First-principles data

With GGA-PBEsol, we obtain for Na3TeF [Pm-3m] (remark: without LO-TO splitting) an ω_max(Γ) of 238 cm-1.
Calculations on CsRbZn₂P₂ [P3̄m1] with vdW-DF yield a formation energy per atom of -0.62 eV/atom.
With DSH, we obtain for rubidium hexachlorozirconate [R3̄] a calculated energy band gap of 6.93 eV.
With r²SCAN, we obtain for Rb₂Fe₃IrAs₄ [C222] (remark: doubtful) a net spin moment of 0.29 Bohr magnetons per atom.
With GGA-PBEsol, we obtain for InGaAl₂N₄ [Amm2] (-1.5% biaxial strain in the (001) plane, other dimensions held) an energy difference ΔE with respect to the unstrained lattice of 7.285 meV per atom and an avg. in-plane stress (+ = tension) of -6.304 GPa.
Calculations on Na₃BiS₄ [I4̄3m] with HSE yield a crystal density of 3.539 g/cm^3, a nearest-neighbor distance averaged over all atoms of 2.637 angstrom, a lattice constant a of 7.251 angstrom and a mean distance between the bismuth site and the 4 closest atoms of 2.432 angstrom.
With HSE, we obtain for chalcostibite copper antimony disulfide (-1.6% uniaxial strain along [010]) (remark: without LO-TO splitting) an ω_max(Γ) of 353 cm-1. Measurements on CuSbS2 (orthorhombic chalcostibite, Pnma) find a highest zone-centre phonon of 332 cm⁻¹ (film, Raman spectroscopy).
With B3PW91, we obtain for In₃AlSb₃As [Cm] (-1% uniaxial strain along [100]) a calculated direct band gap of 0.913 eV.
With GFN1-xTB (tight binding), we obtain for zirconium trisulfide [P2₁/m] (+2% uniaxial strain along [100]) (remark: doubtful: it relaxed to a cell whose proportions differ from the given one's by over 8%; without LO-TO splitting) an ω_max(Γ) of 495 cm-1. In experiments on unstrained ZrS3 (P21/m), the highest zone-centre phonon is 525 cm⁻¹ (Raman).
With HSE, we obtain for CsRbS [P4₂/mmc] a frequency of the lowest Γ-point optical mode (negative values denote imaginary frequencies) of 38.35 cm-1.
Calculations on ordered Mg₀.₅Cd₀.₅S [P3m1] (-2% uniaxial strain along [1-100]) with GGA-PBEsol (remark: without LO-TO splitting) yield an ω_max(Γ) of 332 cm-1.
With DFT-LDA, we obtain for CsZnInBr₂Cl₄ [C2] (remark: doubtful: it includes the strain energy of another functional's geometry) a formation energy per atom of -1.43 eV/atom.
Calculations on AgTaCu₂ [P6̄m2] with GGA-PBEsol yield a bulk modulus K of 150 GPa.
Calculations on Cs₂PbCl₄Br₂ [I4/mmm] with GGA-PBEsol yield a frequency of the lowest Γ-point optical mode (negative values denote imaginary frequencies) of 27.89 cm-1.
Calculations on Ca₃SeTe₂ [P3̄m1] with PBEsol on HSE06 bands+SOC yield a spherically averaged electron mobility μ_n (300 K) of 77.95 cm²/(V s), an electron mobility in the ab plane at 300 K of 78.41 cm²/(V s), a mobility of electrons parallel to the c axis at T = 300 K of 77.04 cm²/(V s), a hole mobility μ_h at 300 K (averaged over directions) of 65.86 cm²/(V s), a hole mobility within the (001) plane at 300 K of 80.60 cm²/(V s) and a 300 K hole mobility along the crystallographic c axis of 36.36 cm²/(V s).
Calculations on ordered Zr₀.₇₅Ti₀.₂₅Se₂ [Cm] with r²SCAN yield an effective mass of electrons of 0.43 m0.
With optPBE-vdW, we obtain for Be5Hf [P6/mmm] an electronic density of states near the Fermi level (within about 0.2 eV) of 0.254 states/eV per atom, a Drude plasma energy ħω_p averaged over directions of 3.652 eV, an intraband plasma energy for polarisation parallel to the basal plane of 3.650 eV, an unscreened plasma frequency along c of 3.658 eV, a mean ρ_0 × λ over crystal directions of 18.34 10⁻¹⁶ Ω m² and a basal-plane ρλ of 17.25 10⁻¹⁶ Ω m².
Calculations on V₄Pt [R3̄m] with GGA-PBEsol yield a formation energy per atom of -0.29 eV/atom.
Calculations on NbNi2Al [P4/mmm] (on the lattice of NbPd2Al) with GGA-PBEsol yield an intrinsic resistivity at 300 K of 24.9 uOhm cm.
With DFT-LDA, we obtain for RbCsZn₂As₂ [P3̄m1] a single-crystal elastic constant C13 of 11.40 GPa, a single-crystal elastic constant C33 of 55.75 GPa, a single-crystal elastic constant C44 of 16.95 GPa, a polycrystalline Poisson's ratio ν (Hill average) of 0.227, a speed of sound (longitudinal, polycrystalline) of 3.798 km s⁻¹ and a transverse sound velocity v_t of the polycrystalline aggregate of 2.258 km s⁻¹.
Calculations on TiSnPtS6 [R3] (at 4 GPa) with r²SCAN+D3(BJ) yield a lattice constant a of 6.056 angstrom, a lattice constant c of 16.10 angstrom, a crystal density of 5.397 g/cm^3, a nearest-neighbor distance averaged over all atoms of 2.402 angstrom, a distance from sulfur to the closest atom in its first coordination shell of 2.383 angstrom and a maximum distance from S to its first-shell neighbors of 2.545 angstrom.
With r²SCAN+D3(BJ), we obtain for SeP₂O₆F₂ [P3̄] a volume of 12.9 Å³/atom.
Calculations on LaBiCu₂O₂Te₂ [P4mm] with HSE yield a crystal density of 7.893 g/cm^3, a nearest-neighbor distance averaged over all atoms of 2.509 angstrom, a lattice constant a of 4.108 angstrom, a lattice constant c of 9.501 angstrom and a mean distance between the bismuth site and the 4 closest atoms of 2.348 angstrom.
Calculations on Sc2Se3 [P21/m] with r²SCAN+D3(BJ)-ATM yield a calculated energy band gap of 1.25 eV. Experiment gives Sc2Se3 (Fddd) a band gap of 2.13 eV.